Compound; Space group; System; Method; Remark; ω_max(Γ) [cm⁻¹]; measured
Ag3Cu2CoSn2; R3m; -; MACE-MPA-0 (machine-learned potential); without LO-TO splitting; 168; -
zinc-blende ZnO; -; -3% biaxial strain in the (110) plane; PET-OMat-S (machine-learned potential); without LO-TO splitting; 392; unstrained ZnO (P63mc): highest zone-centre phonon 551.7 cm⁻¹ (single crystal, 10 K, inelastic neutron scattering)
cubic WO3; No. 221; +3% uniaxial strain along [111]; PET-MAD-S 1.6 (machine-learned potential); without LO-TO splitting; 577; -
tetragonal BaPd2PGe; No. 99; -; GGA-PBEsol; without LO-TO splitting; 261; -
2H-SiC; P63mc; +0.75% biaxial strain in the (10-10) plane; GGA-PBEsol; without LO-TO splitting; 811; unstrained SiC (3-layer polytype, F-43m): highest zone-centre phonon 795 cm⁻¹ (Raman)
HfO2; P42/nmc; -3.6% biaxial strain in the (001) plane; GGA-PBEsol; without LO-TO splitting; 750; unstrained HfO2 (monoclinic, P21/c): highest zone-centre phonon 774 cm⁻¹ (highest Raman-active mode, Raman spectroscopy)
rock-salt LaAs; Fm-3m; -; revPBE; without LO-TO splitting; 125; -
trigonal TiVCSn; No. 156; -; PET-OMat-S (machine-learned potential); without LO-TO splitting; 668; -
monoclinic HfPtSe4; No. 10; -; SevenNet-0+D3(BJ) (machine-learned potential); without LO-TO splitting; 204; -
Ta2NbSbO10; Amm2; -; PET-MAD-S 1.6 (machine-learned potential); without LO-TO splitting; 1033; -
Cu4Sn4AsP3; P-43m; -; MACE-MPA-0 (machine-learned potential); without LO-TO splitting; 174; -
orthorhombic ordered Pt5TlAs0.5P0.5; No. 47; -; PET-OMAD-S (machine-learned potential); without LO-TO splitting; 319; -